Calculated properties

We ran SevenNet-l3i5 (machine-learned potential) on trigonal CuPtCo (space group P3m1, trigonal) and found that its c44 is 55.58 GPa, its ν_VRH is 0.378, its isotropic aggregate V_P is 5.064 km s⁻¹, its polycrystalline transverse sound velocity is 2.243 km s⁻¹ and its θ_D from elastic constants is 321.9 K.

We ran SevenNet-l3i5 (machine-learned potential) on rhombohedral GaAlLu6O12 (space group R-3, rhombohedral) and found that its c44 is 68.34 GPa, its highest phonon frequency at q = 0 for the cell used in the calculation is 626.5 1/cm, its excess enthalpy over a mechanical mixture of R-3 Lu3AlO6 and R-3 Lu3GaO6 is -5.482 meV per atom, its ν_VRH is 0.309, its isotropic aggregate V_P is 5.451 km s⁻¹ and its polycrystalline transverse sound velocity is 2.867 km s⁻¹.

When Hg5STe4 (space group R3m) is calculated with PET-OMat-S (machine-learned potential), the c44 is 12.20 GPa and the ν_VRH is 0.324.

We ran MACE-MPA-0+D3(BJ) (machine-learned potential) on rhombohedral In4Se3S (space group R3m, rhombohedral) and found that its c44 is 10.92 GPa, its highest phonon frequency at q = 0 for the cell used in the calculation is 265.8 1/cm and its ν_VRH is 0.264.

We ran PET-OMat-S (machine-learned potential) on In6PAs3Sb2 (space group P3m1) and found that its c44 is 24.79 GPa.

We ran SevenNet-0+D3(BJ) (machine-learned potential) on tetragonal NiK2O2 (space group I4/mmm, tetragonal) and found that its c44 is 8.62 GPa, its ν_VRH is 0.300, its isotropic aggregate V_P is 4.067 km s⁻¹, its polycrystalline transverse sound velocity is 2.173 km s⁻¹ and its θ_D from elastic constants is 267.5 K.

We ran PET-OMat-S+D3(BJ) (machine-learned potential) on rhombohedral Hg3Cd2Te5 (space group R3m, rhombohedral) and found that its c44 is 10.76 GPa.

We ran PBE on trigonal Nb2MgPbSr2O9 (space group P-3m1, trigonal) and found that its c44 is 70.32 GPa, its highest phonon frequency at q = 0 for the cell used in the calculation is 804.9 1/cm, its ν_VRH is 0.267, its isotropic aggregate V_P is 6.181 km s⁻¹, its polycrystalline transverse sound velocity is 3.488 km s⁻¹ and its θ_D from elastic constants is 488.1 K.

When rhombohedral VGaC2 (space group R3m, rhombohedral) is calculated with PET-OMat-S (machine-learned potential), the c44 is 37.22 GPa, the ν_VRH is 0.356, the isotropic aggregate V_P is 6.719 km s⁻¹, the polycrystalline transverse sound velocity is 3.179 km s⁻¹ and the θ_D from elastic constants is 461.9 K.

When hexagonal Y3LiS3Se2 (space group P-62m, hexagonal) is calculated with MACE-MPA-0 (machine-learned potential), the c44 is 2.82 GPa, the ν_VRH is 0.438, the isotropic aggregate V_P is 4.073 km s⁻¹, the polycrystalline transverse sound velocity is 1.355 km s⁻¹ and the θ_D from elastic constants is 139.3 K.

We ran SevenNet-0 (machine-learned potential) on trigonal CrPdSb2 (space group P-3m1, trigonal) and found that its c44 is 36.58 GPa and its ν_VRH is 0.411.

We ran PBE+D3(BJ) on BiSbSe3 (space group R3m) and found that its c44 is 37.60 GPa.

We ran MACE-MPA-0 (machine-learned potential) on rhombohedral Ga5P4As (space group R3m, rhombohedral) and found that its c44 is 37.39 GPa.

We ran PET-OMat-S (machine-learned potential) on trigonal AlGaInP3 (space group P3m1, trigonal) and found that its c44 is 35.89 GPa, its ν_VRH is 0.262, its empirically estimated Vickers hardness is 6.067 GPa, its isotropic aggregate V_P is 5.784 km s⁻¹, its polycrystalline transverse sound velocity is 3.286 km s⁻¹ and its θ_D from elastic constants is 384.4 K.

When rhombohedral Ga6As5Sb (space group R3, rhombohedral) is calculated with PET-OMAD-S (machine-learned potential), the c44 is 29.19 GPa, the ν_VRH is 0.252 and the empirically estimated Vickers hardness is 5.334 GPa.

When rhombohedral CrAgSeTe (space group R3m, rhombohedral) is calculated with PET-OMat-S (machine-learned potential), the c44 is 2.60 GPa, the ν_VRH is 0.455, the isotropic aggregate V_P is 2.970 km s⁻¹, the polycrystalline transverse sound velocity is 0.858 km s⁻¹ and the θ_D from elastic constants is 95.97 K.

We ran PET-MAD-S 1.6 (machine-learned potential) on Pt2Cu3 (space group R-3m) and found that its c44 is 55.20 GPa.

We ran PET-OMat-S (machine-learned potential) on FeCoNi (space group P3m1) and found that its c44 is 41.17 GPa, its ν_VRH is 0.349, its isotropic aggregate V_P is 5.297 km s⁻¹, its polycrystalline transverse sound velocity is 2.550 km s⁻¹ and its θ_D from elastic constants is 382.7 K. Experiment gives FeCoNi (alloy, Fm-3m) a Poisson's ratio of 0.34 (isotropic average from single-crystal sound velocities).

When rhombohedral GaInAl2O6 (space group R3, rhombohedral) is calculated with SevenNet-l3i5 (machine-learned potential), the c44 is 87.44 GPa, the highest phonon frequency at q = 0 for the cell used in the calculation is 681.0 1/cm, the excess enthalpy over a mechanical mixture of R3 In3GaO6 and R3 Al3GaO6 is 37.70 meV per atom, the ν_VRH is 0.282, the isotropic aggregate V_P is 7.647 km s⁻¹ and the polycrystalline transverse sound velocity is 4.216 km s⁻¹.

When CoNiCu (space group P3m1) is calculated with MACE-MPA-0 (machine-learned potential), the c44 is 67.72 GPa, the ν_VRH is 0.299, the isotropic aggregate V_P is 5.596 km s⁻¹, the polycrystalline transverse sound velocity is 2.998 km s⁻¹ and the θ_D from elastic constants is 444.8 K.

When rhombohedral GaAl2ScO6 (space group R3, rhombohedral) is calculated with SevenNet-0+D3(BJ) (machine-learned potential), the c44 is 98.86 GPa, the highest phonon frequency at q = 0 for the cell used in the calculation is 699.6 1/cm and the excess enthalpy over a mechanical mixture of R3 Sc3GaO6 and R3 Al3GaO6 is 22.58 meV per atom.

We ran r²SCAN on trigonal PbAs2O6 (space group P-31m, trigonal) and found that its c44 is 47.02 GPa, its ν_VRH is 0.294, its isotropic aggregate V_P is 5.722 km s⁻¹, its polycrystalline transverse sound velocity is 3.090 km s⁻¹ and its θ_D from elastic constants is 439.7 K.

When hexagonal CoMg2 (space group P6222, hexagonal) is calculated with EAM (force field) (remark: doubtful: it relaxed to a cell whose proportions differ from the given one's by over 8%), the c44 is 16.12 GPa and the highest phonon frequency at q = 0 for the cell used in the calculation is 323.4 1/cm.

We ran PET-OMat-S (machine-learned potential) on tetragonal Nb4C5 (space group I4/m, tetragonal) and found that its c44 is 121.7 GPa, its highest phonon frequency at q = 0 for the cell used in the calculation is 660.0 1/cm, its ν_VRH is 0.240, its isotropic aggregate V_P is 8.150 km s⁻¹, its polycrystalline transverse sound velocity is 4.766 km s⁻¹ and its θ_D from elastic constants is 682.1 K.

We ran PBEsol on tetragonal AgCsO (space group I4/mmm, tetragonal) and found that its c44 is 5.37 GPa, its ν_VRH is 0.337, its isotropic aggregate V_P is 2.597 km s⁻¹, its polycrystalline transverse sound velocity is 1.288 km s⁻¹ and its θ_D from elastic constants is 144.8 K.

When In2Ga2AlAs5 (space group R3m) is calculated with PET-MAD-S 1.6 (machine-learned potential), the c44 is 29.15 GPa.

We ran PET-MAD-S 1.6 (machine-learned potential) on InGaNAs (space group R3m) and found that its c44 is 31.29 GPa.

When tetragonal CrW2NbP2 (space group P4mm, tetragonal) is calculated with PET-OMat-S (machine-learned potential), the c44 is 98.25 GPa, the ν_VRH is 0.250, the isotropic aggregate V_P is 5.752 km s⁻¹, the polycrystalline transverse sound velocity is 3.321 km s⁻¹ and the θ_D from elastic constants is 449.8 K.

When InScGa2O6 (space group R3) is calculated with PBEsol, the c44 is 75.88 GPa, the highest phonon frequency at q = 0 for the cell used in the calculation is 649.9 1/cm, the excess enthalpy over a mechanical mixture of R3 InGa3O6 and R3 InSc3O6 is 8.610 meV per atom, the ν_VRH is 0.322, the isotropic aggregate V_P is 7.060 km s⁻¹ and the polycrystalline transverse sound velocity is 3.620 km s⁻¹.

When trigonal ZrHfCN (space group P3m1, trigonal) is calculated with SevenNet-l3i5 (machine-learned potential), the c44 is 99.06 GPa, the ν_VRH is 0.283, the isotropic aggregate V_P is 6.387 km s⁻¹, the polycrystalline transverse sound velocity is 3.513 km s⁻¹ and the θ_D from elastic constants is 501.1 K.

We ran SevenNet-l3i5 (machine-learned potential) on tetragonal BaLi4Se2I2 (space group P4/mmm, tetragonal) and found that its c44 is 5.96 GPa.

When CdHg2STe2 (space group P3m1) is calculated with PET-MAD-S 1.6 (machine-learned potential), the c44 is 10.42 GPa, the ν_VRH is 0.371, the isotropic aggregate V_P is 2.921 km s⁻¹, the polycrystalline transverse sound velocity is 1.323 km s⁻¹ and the θ_D from elastic constants is 139.8 K.